Calculated properties

With revPBE, we obtain for Sr2HfSnN4 in C2/m a computed electronic band gap of 0.95 eV.
With HSE03, we obtain for rutile MnF<sub>2</sub> in P4<sub>2</sub>/mnm a computed electronic band gap of 4.58 eV. In the lab, it shows a band gap of 9.0 eV (rutile).
With optB88-vdW, we obtain for WMoSe2Te2 in P3m1 (-0.5% biaxial strain in the (0001) plane) a computed electronic band gap of 0.76 eV.
With GGA-PBE, we obtain for RuCuAl<sub>4</sub> in P4/mmm a computed electronic band gap of 0.00 eV.
With r²SCAN, we obtain for LuBiAl<sub>2</sub>O<sub>6</sub> in Fm-3m a computed electronic band gap of 3.02 eV.
With PBE0, we obtain for LaLuAl<sub>2</sub>O<sub>6</sub> in R32 a computed electronic band gap of 7.55 eV.
With GGA-PBE, we obtain for MnMoCN in P-6m2 (sheared by +1.12% between the [0001] and [1-100] axes) a computed electronic band gap of 0.00 eV.
Calculations on Ge2SSe in Pmn21 (-1.5% biaxial strain in the (010) plane, other dimensions held) with PBE0@PBE yield a computed electronic band gap of 1.60 eV. Measurements on unstrained Ge2SSe (alloy, Pnma) find a band gap of 1.38 eV (polarised absorption and photoreflectance).